First-principles data

| crystal | space group | system | method | remark | V/N [Å3/atom] | experimental value |
|---|---|---|---|---|---|---|
| wurtzite InSb | - | - | MACE-MPA-0+D3(BJ) (machine-learned potential) | - | 34.7 | InSb (F-43m): volume = 33.85 Å³/atom (diffraction) |
| ZrRb4Se4 | #215 | - | MACE-MPA-0 (machine-learned potential) | - | 37.9 | - |
| YAlN2 | P3m1 | - | SevenNet-0 (machine-learned potential) | - | 14.8 | - |
| GaCs4PCl12 | #166 | - | GGA-PBEsol | - | 29.7 | - |
| Cu2Sb | P4/nmm | -1.5% biaxial strain in the (001) plane | LDA | - | 15.1 | unstrained Cu2Sb (P4/nmm): volume = 16.28 Å³/atom (diffraction) |
| CoPtNi2Si4 | Pm | +1.6% uniaxial strain along [100] | GFN1-xTB (tight binding) | doubtful: it relaxed to a cell whose proportions differ from the given one's by over 8% | 14.0 | - |
| MoSSe | #186 | - | optB88-vdW | - | 19.9 | - |
| gamma-Y2Si2O7 | - | biaxial ε_∥ = -1.5%, (001) plane | GGA-PBEsol | - | 12.6 | unstrained Y2Si2O7 (C2/m): volume = 12.91 Å³/atom (100 K, diffraction) |
| Pb3Cd3S2Se4 | P4mm | +1.6% biaxial strain in the (110) plane | GGA-PBE | - | 26.9 | - |
| Ti2CoCu | P4/mmm | - | r²SCAN | - | 13.5 | - |
| Mo | #229 | at 5 GPa | GGA-PBE | - | 15.5 | Mo (Im-3m) at ambient pressure: volume = 15.58 Å³/atom (diffraction) |
| Al2K2SSe3 | #156 | - | PBE+D3(BJ) | - | 27.1 | - |